Computed values

We ran r2SCAN meta-GGA on Zr2Ti2CN3 (R3m, no. 160) and found that its DOS near EF (about ±0.4 eV) is 0.339 states/eV per atom.

We ran DFT (PBE) on a (101)-oriented surface of SrFe2As2 (strontium iron arsenide) (I4/mmm, no. 139) (thickness t = 3.8 Å) (remark: doubtful) and found that its surface energy γ is 1.10 J m⁻².

When a sheet of SnGe2Bi3Sb3Se12 is calculated with DFT (PBEsol) (remark: doubtful: the cell and its end members may not have kept one structure), the enthalpy of mixing from the two-dimensional end members GeBiSbSe4 and SnBiSbSe4 of the same structure type is -1.494 meV per atom.

We ran DFT-LDA on an atomically thin sheet of 1T'-MoTe2 (2 layers thick) and found that its E_vac − EF is 4.70 eV. In experiments on MoTe2 (1T' (monoclinic), P21/m), the work function is 4.5 eV (film, UPS).

We ran DFT-LDA on HfTe2 (P-3m1) and found that its DOS near EF (about ±0.2 eV) is 0.312 states/eV per atom and its mean carrier speed at the Fermi energy is 5.603 10⁵ m/s.

When a neutral Hf vacancy defect in ordered Hf0.25Zr0.5Ti0.25Si (Pm, no. 6) (32-atom simulation cell) is calculated with r2SCAN meta-GGA, the mean outward relaxation of the nearest neighbours around the defect is -0.072 angstrom and the max. displacement of host atoms is 0.119 angstrom.

When a Cd-for-Ni substitution (site 1 of 3) in intermetallic CaHfNi10 (P6/mmm, no. 191) (doped with 10% cadmium) is calculated with revPBE (remark: doubtful), the total spin moment per cell is 1.767 μ_B.

We ran DFT (PBEsol) on fluorite-type AuAl2 and found that its calculated bandgap energy is 0.00 eV. In the lab, it shows a band gap of 0 eV (a metal, no gap).

When a sheet of Cd2AsI (P3m1) (2 layers) is calculated with HSE06 hybrid DFT, the calculated lowest direct band-gap energy E_dir is 0.586 eV.

We ran HSE06 hybrid DFT on a sheet of ScBiSb2Te6 (remark: doubtful) and found that its CBM depth below vacuum is 3.81 eV.

When a neutral O vacancy defect (2-fold site) in BiSbO4 (Cmmm, no. 65) (24-atom host supercell, chemical potentials taken from the elemental phases) is calculated with AM05 (remark: doubtful: it includes the strain energy of another functional's geometry), the formation enthalpy is 2.31 eV.

We ran DFT (PBE) on a neutral Si vacancy defect (site 1 of 2) in GeSi2N4 (P21/m, no. 11) (28-atom host supercell, chemical potentials taken from the elemental phases) and found that its formation enthalpy is 11.27 eV.

When a (111)-oriented surface of intermetallic PtCu3 (Pm-3m, no. 221) (thickness t = 8.6 Å) is calculated with DFT (PBE), the DOS near EF (about ±0.2 eV) is 0.377 states/eV per atom.

When a neutral Cd antisite on the Hg site in ordered Cd0.5Hg0.5Te (R3m, no. 160) (28-atom simulation cell) is calculated with DFT (PBEsol), the mean outward relaxation of the nearest neighbours around the defect is -0.006 angstrom and the max. displacement of host atoms is 0.007 angstrom.

When ordered Ge0.75Si0.25 (P63mc, no. 186) is calculated with HSE06@PBE, the calculated bandgap energy is 0.63 eV.

When a (100)-oriented surface of α-CdSO4 (thickness t = 9.9 Å) is calculated with r²SCAN+D4, the calculated lowest direct band-gap energy E_dir is 3.683 eV.